{"compound": "LiYCl4", "space_group": "C2/m, monoclinic", "system": "+2% axial strain in the [010] direction", "method": "HSE06+D3", "computed min. direct gap [eV]": 5.410, "energy relative to the unstrained structure [meV atom⁻¹]": 1.313, "uniaxial stress (+ tensile, − compressive) [GPa]": 0.924}
{"compound": "Ge3Si", "space_group": "C2/m, monoclinic", "method": "HSEsol", "computed min. direct gap [eV]": 1.091}
{"compound": "In2P2S2Te5Se", "space_group": "P1", "system": "-0.5% uniaxial strain along [010]", "method": "DD-RSH-CAM", "computed min. direct gap [eV]": 1.533}
{"compound": "Sc2In2AlN5", "space_group": "R3m, rhombohedral", "method": "PBEsol0", "computed min. direct gap [eV]": 4.284}
{"compound": "KRb2InCl6", "space_group": "R-3, rhombohedral", "method": "TPSSh", "computed min. direct gap [eV]": 4.994}
{"compound": "ReNCl4", "space_group": "I4", "system": "at 6 GPa", "method": "TASK", "computed min. direct gap [eV]": 1.330}
{"compound": "BeCd2STe2", "space_group": "Cm, monoclinic", "method": "HSE06", "computed min. direct gap [eV]": 1.906}
{"compound": "SrAg2S2", "space_group": "I4/mmm, tetragonal", "method": "PBE0", "computed min. direct gap [eV]": 2.312}
{"compound": "SnC2N2S2", "space_group": "P-1", "method": "LDA", "computed min. direct gap [eV]": 2.331, "expt.": "optical gap 3.37 eV (powder, diffuse reflectance)"}
{"compound": "HfZr2S3Se3", "space_group": "P3m1, trigonal", "method": "GW (G0W0@PBEsol)", "computed min. direct gap [eV]": 2.176}
{"compound": "YLuInF7", "space_group": "Amm2, orthorhombic", "system": "lattice parameters set to LuScInF7 values", "method": "r²SCAN+rVV10", "computed min. direct gap [eV]": 4.383}
{"compound": "CdAlNO", "space_group": "Pmc2_1, orthorhombic", "method": "DD-RSH-CAM", "computed min. direct gap [eV]": 3.445}
{"compound": "KIrO2", "space_group": "P6_3/mmc, hexagonal", "method": "HSE06", "computed min. direct gap [eV]": 3.624}
{"compound": "Al4PAs2Sb", "space_group": "R3m, rhombohedral", "system": "pressure: 3 GPa", "method": "LDA", "computed min. direct gap [eV]": 0.655}
{"compound": "S", "space_group": "Cmcm", "method": "PBE0", "computed min. direct gap [eV]": 2.371}
{"compound": "Sn2ZrS3Se3", "space_group": "P3m1, trigonal", "system": "pressure: 1 GPa", "method": "HSE06", "computed min. direct gap [eV]": 1.899}
{"compound": "YTeF", "space_group": "P4/nmm", "method": "PBEsol", "remark": "doubtful: the gap is so narrow that the bands may be crossed or inverted", "computed min. direct gap [eV]": 0.532}
{"compound": "antifluorite Rb2O", "method": "PBE0", "computed min. direct gap [eV]": 4.006}
{"compound": "bcc SF6", "space_group": "Im-3m, cubic", "system": "pressure: 2 GPa", "method": "LDA", "computed min. direct gap [eV]": 6.303}
{"compound": "MgS2", "space_group": "Pa-3, cubic", "system": "+1% equibiaxial strain in (001)", "method": "LDA", "computed min. direct gap [eV]": 2.468}
{"compound": "RbCdTlCl6", "space_group": "P312", "method": "r²SCAN", "computed min. direct gap [eV]": 2.871}
{"compound": "MoSnPtS6", "space_group": "Cm", "method": "HISS", "remark": "doubtful", "computed min. direct gap [eV]": 0.586}
{"compound": "Rb2SeCl4IBr", "space_group": "I4mm, tetragonal", "system": "shear strain of +1.5% between the [100] and [001] directions", "method": "HSE06", "computed min. direct gap [eV]": 2.789}
{"compound": "Ba3Ta2O8", "space_group": "R-3m, rhombohedral", "method": "r²SCAN", "computed min. direct gap [eV]": 5.283}